DFT results

Ge3H, sheet, with Br for the outermost H | PBE | work function 5.38 eV
monoclinic GaAl₂N₃ (gallium aluminum nitride) (Cm, No. 8) | PBEsol | a-axis length 11.48 Å | b 3.135 Å | lattice constant c 7.420 Å
orthorhombic CSi₇ (Amm2, No. 38), point defect Si_C⁰, 32-atom simulation cell, Si-rich chemical potentials | PBEsol | ΔEf -0.09 eV
trigonal CdZn₂SeTe₂ (P3m1, No. 156) | PBEsol (remark: doubtful: the gap is so narrow that the bands may be inverted) | CBM effective mass 0.05 m_e
tetragonal BaCaHf₂O₆ (barium calcium hafnium oxide) (I-42m, No. 121) | r2SCAN (remark: doubtful) | ΔEf -3.70 eV atom⁻¹
orthorhombic SnGeO₄ (Cmmm, No. 65), vanadium substituting for germanium, 1 in every 4 substituted | PBEsol | total spin moment per cell 1 μ_B | largest local spin magnetic moment μ_spin 0.944 μ_B
TaNbSb2O10 (P1) | PBE | theoretical density 6.563 g cm⁻³ | nearest-neighbor distance averaged over all atoms 1.935 Å | a-axis length 4.881 Å | b 5.511 Å | lattice constant c 6.979 Å | mean separation ⟨d⟩ between niobium and its 6 closest neighbors 2.027 Å
W2MoSi6 (C222), (001) surface, 13.3 Å film | PBE | work function 4.26 eV
Al2PAs (R3m), neutral P-on-As antisite, under +4.5% of biaxial strain in the (0001) plane ({111} on the underlying cubic axes), 28-atom cell | r²SCAN+D3(BJ) | calculated width of the largest electronic gap close to EF 1.569 eV | calculated energy gap between occupied and unoccupied states 1.569 eV
hexagonal AuAg₃ intermetallic (P6₃/mmc, No. 194), (0001) face, 4.7 Å thick film | EAM (force field) | surface formation energy 0.93 J/m^2
wurtzite BN, (11-20) face, 3.8 Å thick film | HSE06@PBE | electron affinity 3.46 eV [measured: BN (cubic, F-43m): electron affinity = -0.3 eV]
trigonal MgCdZn₄O₆ (magnesium cadmium zinc oxide) (P3m1, No. 156) | PBE+D3(BJ) | calculated width of the largest electronic gap close to EF 0.467 eV | calculated energy gap between occupied and unoccupied states 0.467 eV
monoclinic ZrTiSiGe (P2₁/m, No. 11), (010) face, 5.6 Å thick film | PBEsol | nearest-neighbor distance averaged over all atoms 2.535 Å | film thickness t from the outermost nuclear positions 4.021 Å | shortest nearest-neighbor distance 2.449 Å
Cd3ZnO4 (C2/m) | PBE | a-axis length 10.95 Å | b 3.288 Å | lattice constant c 5.728 Å | theoretical density 7.637 g cm⁻³ | nearest-neighbor distance averaged over all atoms 2.269 Å | conventional unit cell angle β 100.1 degrees
tetragonal PtCuAl₄ intermetallic (P4/mmm, No. 123), point defect Ag_Cu, 1 in every 4 substituted | PBEsol | a-axis length 4.146 Å | lattice constant c 5.848 Å | mean distance between the dopant and its 8 nearest neighbours 2.619 Å | change in average atomic volume 1.884 %
rhombohedral W₆Mo intermetallic (R-3, No. 148), (11-20) face, 11.9 Å thick film | PBE | work function 4.40 eV
orthorhombic Ga₅As₂Sb₃ (Imm2, No. 44), (100) face, 4.2 Å thick film | HSEsol | calculated Eg (direct) 1.899 eV
orthorhombic BaSi₆N₈O (Imm2, No. 44), point defect V_Si⁰ (next to 3 N and 1 O), 32-atom cell, μi = μi(pure element) | r2SCAN | ΔEf 11.96 eV
Li8Ag4BiSb3 (P-43m) | r2SCAN (remark: doubtful: the cell and its end members may not have kept one structure) | enthalpy of mixing ΔH_mix from the F-43m end members Li₂AgBi and Li₂AgSb 1.498 meV/atom
PtSe2 (Pa-3) | MACE-MPA-0 (machine-learned potential) | volume per atom 20.0 Å3/atom [measured: PtSe2 (P-3m1): volume = 20.18 Å³/atom (diffraction)]
rhombohedral InAlAsBi (R3m, No. 160) | r2SCAN | a-axis length 4.414 Å | lattice constant c 21.52 Å
vacancy-ordered double perovskite Cs₂TeCl₆, (111) face, 12.1 Å thick film | PBEsol | calculated band gap 2.66 eV [measured: bulk Cs2TeCl6 (Fm-3m): optical gap = 2.51 eV (powder, optical absorption edge)]
monoclinic Hf₃S₂Se₂Te₂ (C2/m, No. 12), nanosheet, 1 layer thick | vdW-DF2 (remark: doubtful: it includes the strain energy of another functional's geometry) | ΔEf -1.22 eV atom⁻¹
Y2CO (R-3m), F substituting for O, 1 in 7 | r2SCAN (remark: doubtful: the average over energy may be far from the value at the Fermi level itself, and can even change the other way) | average DOS within approximately ±0.4 eV of the Fermi level 0.096 states/eV per atom
Ti4C3N (R-3m), (11-20) surface, 6.0 Å film | PBE | average DOS within approximately ±0.2 eV of the Fermi level 0.460 states/eV per atom
rhombohedral perovskite LaCoO₃ | LDA | ΔEf -2.67 eV atom⁻¹ [measured: formation enthalpy = -1232 kJ/mol (powder, 298.15 K, acid solution calorimetry)]
InGaSe2 (P-3m1), sheet, 2 layers | r²SCAN+rVV10 | calculated Eg (direct) 1.593 eV
rhombohedral CrSiTe₃ (R-3, No. 148), point defect Ga_Si, 1 in every 6 substituted | r2SCAN (remark: doubtful: it includes the strain energy of another functional's geometry) | energy of substitution 0.40 eV
monoclinic Li₃Al₂GaO₆ (lithium aluminum gallium oxide) (C2/m, No. 12) | MACE-MPA-0 (machine-learned potential) | bulk modulus 151 GPa
tetragonal CaMgHf₂P₄ (calcium magnesium hafnium phosphide) (P4/mmm, No. 123), point defect Ca_Hf⁰, cell size N_atoms = 64 | r2SCAN | average DOS within approximately ±0.4 eV of the Fermi level 0.252 states/eV per atom
orthorhombic HfPtSi (hafnium platinum silicide) (Pnma, No. 62), point defect V_Pt⁰, cell size N_atoms = 24 | PBEsol | average outward movement of the atoms coordinating the defect site -0.044 Å | maximum atomic displacement in the host lattice 0.136 Å
YAuCu4 (F-43m), neutral Y vacancy, 24-atom cell | revPBE | average DOS within approximately ±0.4 eV of the Fermi level 0.470 states/eV per atom